compound, space group, experimental value, theory, result
ordered Ga0.5Al0.5N, P3m1, -, GLLB-SC, me* 0.25 m0
pyrite-type iron ditelluride, Pa-3, FeTe2 (Pnnm): volume 21.44 Å³/atom (diffraction), DFT-PBEsol, volume 19.7 Å³ per atom